rev-vdW-DF2 gives Mn1 Pd1 S3 Se1 [Cm, no. 8] (+1.6% uniaxial strain along [010]) a volume per atom of 18.0 Å³ per atom. GGA-PBEsol predicts that Ag4 Ga1 In1 [Cmcm, no. 63] (-1.5% biaxial strain in the (100) plane) has a N(E) within ~0.4 eV of EF of 0.228 states/eV per atom, an E_strain of 4.702 meV/atom and an average in-plane stress (σxx + σyy)/2 (tensile > 0) of -2.930 GPa. r2SCAN meta-GGA gives lithium monouranate [I4/mmm, no. 139] a volume per atom of 13.9 Å³ per atom. In experiments on Li2UO4 (Pnma), the volume is 11.73 Å³/atom (diffraction). r2SCAN meta-GGA gives cadmium hexafluorozirconate [R-3, no. 148] (remark: doubtful: the cell is unstable against strain in DFT) a compression modulus of 5 GPa. PET-OMAD-S (machine-learned potential) predicts that Co8 P8 Se3 Te5 [P1, no. 1] (-3% biaxial strain in the (001) plane) has a volume per atom of 15.0 Å³ per atom. r2SCAN meta-GGA gives Hf2 O6 Pb1 Sr1 [P4/mmm, no. 123] a unit-cell parameter a of 4.111 Å, a unit-cell edge length c of 8.226 Å, a density ρ of 8.931 g/cm3 and an average nearest-neighbor distance of 2.222 Å. rVV10 predicts that C6H8Cl6Cu2N4 [P-1, no. 2] (-2.4% biaxial strain in the (001) plane) (remark: not the ground state) has a volume per atom of 12.6 Å³ per atom. In the lab, unstrained C6H8Cl6Cu2N4 (P-1) shows a volume of 13.16 Å³/atom (293 K, diffraction). GFN1-xTB (tight binding) predicts that V5MoC4 [P4/m] (remark: without LO-TO splitting) has a highest phonon wavenumber at q = 0 (without LO–TO splitting) of 1192 1/cm. DFT-LDA predicts that CGSe [Ibam, no. 72] has a CBM effective mass of 0.43 m_e. PET-OMAD-S (machine-learned potential) predicts that sodium tetrathioarsenate [I-42m, no. 121] (remark: doubtful: it relaxed to a cell whose proportions differ from the given one's by over 8%) has a compression modulus of 23 GPa. r2SCAN meta-GGA predicts that Cu7 S5 Se1 Te1 [R3m, no. 160] (at 12 GPa) has a N(E) within ~0.4 eV of EF of 0.612 states/eV per atom. HSE12s predicts that Fe6 Ge4 Si2 Zr1 [P6/mmm, no. 191] has a calculated band-gap energy of 0.00 eV. GGA-PBEsol predicts that Cd1 Hg1 S1 Te1 [R3m, no. 160] has a ΔHf of -0.26 eV per atom. HSE06 hybrid DFT predicts that Ag2 S1 Se5 Ta2 [Cm, no. 8] (remark: doubtful) has a calculated lowest direct bandgap of 0.630 eV. PET-MAD-S 1.6 (machine-learned potential) gives Ag2 Ba1 Ge1 S1 Se3 [Cm, no. 8] (+0.75% biaxial strain in the (010) plane) a volume per atom of 26.4 Å³ per atom. MACE-MPA-0 (machine-learned potential) gives Au1 Cd1 Sb1 [P63mc, no. 186] a softest optical mode frequency at q = 0 (negative if unstable) of 37.37 1/cm. HSE06 hybrid DFT gives sodium uranate(V) [Pm-3m, no. 221] a CBM effective mass of 1.27 m_e. GGA-PBEsol gives Mo1 O6 Sn2 [P42/mnm, no. 136] (remark: doubtful) a power reflection coefficient at 589 nm of 17.53 %, a RI at 589 nm of 2.191, a RI at 193 nm of 1.960 and an Im(ñ) at 193 nm of 1.031. GGA-PBEsol predicts that O8 Pt3 [R-3, no. 148] (+2% biaxial strain in the (0001) plane) has a volume per atom of 10.8 Å³ per atom. MACE-MPA-0 (machine-learned potential) gives Ca2 Cd1 O3 [Immm, no. 71] a compression modulus of 106 GPa. LAK gives Ca3SiO [Imma] (-4.5% biaxial strain in the (010) plane, other dimensions held) a calculated band-gap energy of 0.00 eV. When unstrained Ca3SiO (Imma) is measured, the band gap is 0.87 eV (powder, diffuse reflectance). PBEsol+SOC gives TaMnPd6 [P4/mmm] (at 10 GPa) a N(E) within ~0.2 eV of EF of 0.319 states/eV per atom, a largest single-site spin moment (m_max) of 3.874 μ_B and a highest atom-resolved orbital moment mL in absolute value of 0.019 μ_B. WC gives W1 Zr3 [Immm, no. 71] a N(E) within ~0.2 eV of EF of 1.082 states/eV per atom and a mean magnitude of the group velocity on the Fermi surface of 3.653 10⁵ m/s. GGA-PBEsol gives Ag1 Ga1 Se3 Zn1 [Cm, no. 8] (+0.5% uniaxial strain along [010]) an E_strain of 0.107 meV/atom, a uniaxial stress (+ tensile, − compressive) of 0.289 GPa and a N(E) within ~0.2 eV of EF of 0.036 states/eV per atom.